DFT results

At the SevenNet-0 (machine-learned potential) level, LaLuRu2O6 (R3) (remark: doubtful: it relaxed to a cell whose proportions differ from the given one's by over 8%) shows a formation energy per atom of -2.08 eV atom⁻¹.
According to sX-LDA, RbHg2ScTe4 (I222) (+2.25% shear strain between [010] and [100]) has a CBM effective mass of 0.45 m_0.
According to PBEsol, W2Mo2CrN5 (P3m1) (+1.5% uniaxial strain along [0001], other dimensions held) has an electronic density of states near the Fermi level (within about 0.2 eV) of 0.636 states/eV per atom, a strain energy of 4.916 meV per atom and a σ_uniaxial (tensile > 0) of 11.56 GPa.
At the r²SCAN-L level, SrAsH (R3m) shows a hole effective mass (harmonic mean over directions) of 0.305 m_0 and a median energy of optical excitations of 4.351 eV.
At the PBEsol+SOC level, La2Ni4CuSi3 (P-4m2) shows an electronic density of states near the Fermi level (within about 0.2 eV) of 0.716 states/eV per atom.
At the r²SCAN level, CoGe2 (Cmce) (+4.5% biaxial strain in the (100) plane) shows an electronic density of states near the Fermi level (within about 0.4 eV) of 0.482 states/eV per atom, a strain energy of 43.29 meV per atom and an avg. in-plane stress (+ = tension) of 10.09 GPa.
At the PET-OMat-S (machine-learned potential) level, Zr2PtNi3Si4 (P-4m2) shows a single-crystal elastic constant C44 of 76.88 GPa, a Poisson's ratio from the Hill-averaged bulk and shear moduli of 0.344, a longitudinal acoustic velocity (polycrystalline average) of 5.645 km s⁻¹, a transverse acoustic velocity vT in polycrystalline form of 2.754 km s⁻¹ and a Debye temperature from elastic constants of 379.4 K.
According to MACE-MPA-0+D3(BJ) (machine-learned potential), YSiTe3 (P-31m) has a volume of 32.0 Å3/atom.
According to HSE06, K2ScH5 (P4/mmm) has a bulk modulus B of 15 GPa.
At the r²SCAN level, Mg2In3 (R-3m) (-1.5% biaxial strain in the (11-20) plane) shows an electronic density of states near the Fermi level (within about 0.2 eV) of 0.330 states/eV per atom and an avg. in-plane stress (+ = tension) of -1.164 GPa.
According to rev-vdW-DF2, PbCd3Se2S2 (P1) (P1 order with 68% unlike pairs) (remark: doubtful: it includes the strain energy of another functional's geometry) has a formation energy per atom of -0.55 eV atom⁻¹.
According to PBEsol, Ni2GeS4 (Fd-3m) (remark: without LO-TO splitting) has a top zone-centre optical mode of 341 cm⁻¹.
When Xe (Fm-3m) at ambient pressure is measured, the band gap is 9.3 eV (exciton series limit in absorption and reflection). At the HSE06+D3 level, Xe (P6_3/mmc) (at 4 GPa) shows a theoretical direct band gap of 7.690 eV.
According to r²SCAN, Pb4S3 (R-3m) has a theoretical Eg of 0.00 eV.
According to HSE06+D3, n-butane (C4H10) (at 2 GPa) has a distance from hydrogen to the furthest atom in its first coordination sphere of 1.095 Å and a relative volume variation of -14.28 %.
At the PET-MAD-S 1.6+D3(BJ) (machine-learned potential) level, α-As2Te3 (+2% uniaxial strain along [001]) shows a strain energy of 0.876 meV per atom and a σ_uniaxial (tensile > 0) of 0.472 GPa.
At the PBEsol+SOC level, CeFe3B2 (P6/mmm) shows a total magnetic moment per atom of 0.09 μB/atom.
According to PBEsol, orthorhombic SrCuO2 (at 20 GPa) has a volume of 12.0 Å3/atom.
According to SevenNet-0 (machine-learned potential), CdSr2RhO5 (Immm) has a volume of 14.7 Å3/atom.
According to LDA, Ti2Ag2CoCuAl2 (P-4m2) has a single-crystal elastic constant C33 of 178.8 GPa, a single-crystal elastic constant C44 of 68.27 GPa, a Poisson's ratio from the Hill-averaged bulk and shear moduli of 0.395, a longitudinal acoustic velocity (polycrystalline average) of 5.368 km s⁻¹, a transverse acoustic velocity vT in polycrystalline form of 2.237 km s⁻¹ and a Debye temperature from elastic constants of 312.9 K.
According to WC, Sr2LuNbO6 (C2/m) has a theoretical Eg of 3.16 eV.
According to PET-OMat-S (machine-learned potential), Pt2Al3 (P-3m1) (+1.2% uniaxial strain along [0001]) (remark: without LO-TO splitting) has a top zone-centre optical mode of 333 cm⁻¹.
At the PBEsol+D3(BJ) level, In3PAsSb (P3m1) (remark: doubtful: it includes the strain energy of another functional's geometry) shows a formation energy per atom of -0.04 eV atom⁻¹.
At the PBEsol level, Hf3ZrCN2 (R3m) (remark: doubtful: the cell's symmetry or starting geometry may have kept it from a lower structure) shows an average nearest-neighbour interatomic distance of 2.238 Å, a minimum distance from C to its nearest neighbors of 2.227 Å and a distance from carbon to the furthest atom in its first coordination sphere of 2.287 Å.